Compound	Symmetry	System	Method	Remark	Top optical phonon [cm⁻¹]	measured
δ-WN	P-6m2	-	SevenNet-l3i5 (machine-learned potential)	without LO-TO splitting	260	-
WSeTe	-	2D sheet	DFT (PBE)	without LO-TO splitting	270	-
ordered PbSn₄Se₂.₅Te₂.₅	Cm	-	PET-MAD-S 1.6 (machine-learned potential)	without LO-TO splitting	144	-
Al4PSb3	Pmm2	+2% biaxial strain in the (001) plane	DFT (PBEsol)	without LO-TO splitting	385	-
ordered Si₀.₅Ge₀.₅	Pmma	ε_biax = -3% in the (100) plane, all other strains zero	PET-OMAD-S (machine-learned potential)	without LO-TO splitting	513	Si0.5Ge0.5 (diamond-type random alloy, Fd-3m): highest zone-centre phonon = 490 cm⁻¹ (film, 300 K, Raman scattering)
1T-TaSe₂	-	under biaxial strain of -1% in the (0001) plane	optB88-vdW	without LO-TO splitting	256	-
Pb4SiGe3	Pm	-	PET-OMat-S (machine-learned potential)	without LO-TO splitting	304	-
CuAlSn	I4mm	-	PET-OMat-S (machine-learned potential)	without LO-TO splitting	212	-
PtPdAsI	P3m1	-	SevenNet-0 (machine-learned potential)	without LO-TO splitting	170	-
hcp Ag	-	-	DFT (LDA)	without LO-TO splitting	188	-
L12 YPt3	Pm-3m	-	DFT (PBE)	without LO-TO splitting	195	-
PtSe₂	-	2D sheet, both in-plane lattice constants changed by +1.5%	GFN1-xTB (tight binding)	without LO-TO splitting	215	-
Sc₂Eu₂CAs₂	P-6m2	-	SevenNet-l3i5 (machine-learned potential)	without LO-TO splitting	479	-
GePN₃	Amm2	-	DFT (r2SCAN)	without LO-TO splitting	1117	-
ScCuS2	P3m1	at 1.5 GPa	DFT (PBE)	without LO-TO splitting	364	-
HfAl₂PbO₆	P4/mmm	-	r2SCAN+rVV10	without LO-TO splitting	868	-
TaTiC₂	Pmmn	+1.6% [100] uniaxial strain	DFT (r2SCAN)	without LO-TO splitting	662	-
YIn2GaO6	R3	-	MACE-MPA-0 (machine-learned potential)	without LO-TO splitting	591	-
cuprite (Cu₂O)	-	under biaxial strain of +1.5% in the (001) plane	rigid-ion Morse (force field)	without LO-TO splitting	720	unstrained Cu2O (cuprite, Pn-3m): highest zone-centre phonon = 605 cm⁻¹ (single crystal, infrared reflectance with Kramers-Kronig transformation)
hexagonal La₂O₂S	-	shear strain of +6.75% between the [11-20] and [1-100] directions	DFT (PBE)	without LO-TO splitting	395	-
WGa3	I4/mmm	-	DFT (PBEsol)	without LO-TO splitting	214	-
Al₅GaP₅Sb	Cm	-	GFN1-xTB (tight binding)	without LO-TO splitting	419	-
InAlO3	R3c	on the lattice of GaAlO3	DFT (r2SCAN)	without LO-TO splitting	833	-
AgRb₃O₂	R-3c	-	SevenNet-0 (machine-learned potential)	without LO-TO splitting	490	-